beta-Ge$_3$N$_4$ by hybrid DFT (HSE06) => unit-cell edge length a 8.031 Å, cell length c 3.078 Å; vs lab value: a = 8.032, c = 3.078 Å (β)
β-AuTi$_3$ by BLYP => unit-cell edge length a 5.171 Å; vs lab value: a = 5.096 Å (diffraction)